{"compound": "Ba2BeSiO2N2", "space_group": "Cmc21", "method": "r2SCAN+rVV10", "formation energy from the elements [eV/atom]": -2.1}
{"compound": "CsLi2Bi", "space_group": "R-3m", "method": "r2SCAN+rVV10", "net spin moment [μB per atom]": 0.0}
{"compound": "Ti2SiSe2", "space_group": "No. 164", "method": "r²SCAN", "computed band gap Eg [eV]": 0.0}
{"compound": "pre-perovskite TiPbO3", "space_group": "No. 87", "system": "(1 1 0) surface plane", "lab value": "TiPbO3 (P4mm): ionisation energy = 6.9 eV (valence band maximum relative to vacuum)", "method": "r²SCAN", "ionization potential [eV]": 5.3}
{"compound": "Sb4TeSe5", "space_group": "P21/c", "system": "elements: metals", "method": "r2SCAN+rVV10", "minimum swap energy ΔE_swap over pairs of unlike atoms [eV]": 1.41}
{"compound": "ZrGe7O16", "space_group": "I-4", "system": "(110) surface", "method": "r²SCAN", "surface energy σ [J/m2]": 1.7}
{"compound": "ZnGaIr4Te4", "space_group": "P-3m1", "method": "r²SCAN", "modulus of elasticity in shear [GPa]": 20, "Young modulus [GPa]": 52}
{"compound": "Al6Cu7Co", "space_group": "No. 166", "system": "neutral V_Cu", "method": "r²SCAN", "vacancy-induced change in total magnetic moment [μ_B]": 0.00}
{"compound": "Ta4C3", "space_group": "Pm-3m", "method": "r²SCAN", "atomic volume [Å³/atom]": 12}
{"compound": "ZrPtBa3Se3S3", "space_group": "No. 9", "method": "r²SCAN", "modulus of elasticity in shear [GPa]": 23, "Young modulus [GPa]": 59}
{"compound": "CdLu2S4", "space_group": "No. 227", "method": "r²SCAN", "shallow-donor binding energy in the hydrogenic effective-mass approximation [meV]": 24.9, "effective Bohr radius of a hydrogenic donor [Å]": 22.4, "static relative permittivity εr screening a point charge": 12.8}
{"compound": "Gd6CmO12", "space_group": "No. 148", "method": "HSE06", "computed band gap Eg [eV]": 1.6}
{"compound": "2H-SiC", "method": "r2SCANh", "net spin moment [μB per atom]": 0.0}
{"compound": "NiCo3Y2", "space_group": "No. 166", "method": "r²SCAN", "net spin moment [μB per atom]": 0.5}
{"compound": "Nb2N3", "space_group": "No. 62", "system": "(1 0 1) surface plane", "method": "LDA", "workfunction [eV]": 5.4}
{"compound": "SnZnHgCuLi3SiS8", "space_group": "No. 3", "system": "Sn_Zn", "method": "r2SCAN, against HSE06's band edges", "position of the defect's donor level below E_CBM [eV]": 1.36, "distance of the deepest charge transition level from the closer band edge [eV]": 1.14}
{"compound": "Cs2(SH)(SeH)", "space_group": "Pm", "system": "(11-1) surface", "method": "r2SCAN+rVV10", "surface energy σ [J/m2]": 0.2}
{"compound": "Nb8GaLi7O16", "space_group": "No. 164", "method": "HSE06 with spin-orbit coupling", "HSE06 band gap reduction due to spin-orbit coupling [eV]": 0.06}
{"compound": "Ta3MnSe6", "space_group": "No. 182", "method": "r2SCAN+rVV10", "formation energy from the elements [eV/atom]": -1.0}
{"compound": "IrW17Ta2", "space_group": "No. 129", "method": "r²SCAN", "atomic volume [Å³/atom]": 16}
{"compound": "Sn2GeS3", "space_group": "No. 62", "method": "HSE06", "computed smallest direct band-gap energy Eg,dir [eV]": 1.45, "computed band gap with SOC [eV]": 1.06}
{"compound": "HfMnCu6Sb6F42", "space_group": "No. 2", "method": "r²SCAN", "remark": "the magnetic order is undecided", "net spin moment [μB per atom]": 0.0}
{"compound": "Sr3Ru4Sn13", "space_group": "Pm-3n", "method": "r²SCAN", "net spin moment [μB per atom]": 0.0}
{"compound": "Al2OsY", "space_group": "No. 63", "method": "r²SCAN", "density [g/cm^3]": 7.20, "energy above the convex hull of competing phases [meV per atom]": 93, "energy of cohesion [eV/atom]": 5.38, "total DOS at the Fermi energy [per eV per atom]": 0.71}
{"compound": "CsCl-type GaIr", "space_group": "No. 221", "lab value": "formation enthalpy = -86.6 kJ/mol (give or take 0.019, by direct synthesis calorimetry)", "method": "r²SCAN", "formation energy from the elements [eV/atom]": -0.4}
{"compound": "Ca2DyTaO6", "space_group": "R3", "system": "(11-20) surface, against: GaAs", "method": "r²SCAN", "remark": "a learned potential puts a cut that couldn't be used 0.33 J/m² lower; 4f levels left out", "ionization energy (IE) calculated with a semilocal XC functional [eV]": 6.76, "semilocal EA [eV]": 1.57}
{"compound": "Mg2As2O7", "space_group": "No. 14", "method": "an optimally tuned hybrid (PBE-based)", "tuned fraction of short-range exact exchange [%]": 32.2, "quadratic spread of the Wannier function used to tune the functional [Å²]": 0.84}
{"compound": "Mg3ZnO4", "space_group": "C2/m", "system": "Li on Mg's site", "method": "the study of a defect (r2SCAN, against HSE06's band edges, with one trapped carrier's self-interaction removed)", "mid-gap defect formation energy in the most favourable chemical-potential limit [eV]": -0.75}
{"compound": "YAG (Y3Al5O12)", "space_group": "Ia-3d", "lab value": "formation enthalpy = -7177 kJ/mol, or -3.719 eV/atom (298 K, calorimetry)", "method": "SCAN", "formation energy from the elements [eV/atom]": -3.6}
{"compound": "GeSe", "space_group": "No. 63", "lab value": "GeSe (Pnma): volume = 22.91 Å³/atom (diffraction)", "method": "r2SCAN+rVV10", "atomic volume [Å³/atom]": 26}
{"compound": "Pt8PTe7", "space_group": "No. 8", "method": "r²SCAN", "bulk elastic modulus [GPa]": 48}
{"compound": "Gd(C2H3O2)2(HCO2)·2H2O", "space_group": "No. 11", "method": "r2SCAN+rVV10", "remark": "the magnetic order is undecided", "maximum magnetic moment on an individual atom [μ_B]": 6.88, "saturation magnetization [T]": 0.35, "energy change from FM to the most stable non-FM ordering [meV per magnetic atom]": 0.0}